GFN1-xTB (tight binding) predicts that CGeSi4 (space group Imm2, No. 44) (-3% [100] uniaxial strain) has a volume of 17.8 A^3/atom.

r²SCAN+rVV10 predicts that anti-litharge copper iodide has a volume of 26.2 A^3/atom. Experiment gives CuI (F-43m) a volume of 27.74 Å³/atom (diffraction).

SevenNet-l3i5 (machine-learned potential) predicts that Sc4PO4Cl (space group C2/m, No. 12) has a lowest q = 0 optical phonon frequency ν_opt (minus sign if imaginary) of 47.07 1/cm.

DFT (PBEsol) gives GeSi5 (space group P3m1, No. 156) (+2.25% biaxial strain parallel to (0001), zero out-of-plane strain) (remark: without LO-TO splitting) a highest Γ-point phonon frequency of 479 1/cm.

DFT (PBEsol) gives YIn2N3 (space group C2/c, No. 15) (-3% (001) biaxial strain) (remark: doubtful) a reciprocal of the direction-averaged inverse hole effective mass of 0.664 m₀.

PET-OMat-S (machine-learned potential) predicts that Mo3Ga (space group Cmmm, No. 65) has an E_f of 0.01 eV atom⁻¹. When Mo3Ga (Pm-3n) is measured, the formation enthalpy is -66.4 kJ/mol (powder, high-temperature direct synthesis calorimetry).

DFT-LDA predicts that Ni4TiPbO8 (space group F-43m, No. 216) (remark: not the ground state; doubtful: it includes the strain energy of another functional's geometry) has an E_f of -1.53 eV atom⁻¹.

MACE-MPA-0 (machine-learned potential) gives SrZnOsO4 (space group I4mm, No. 107) a lowest q = 0 optical phonon frequency ν_opt (minus sign if imaginary) of -206.2 1/cm.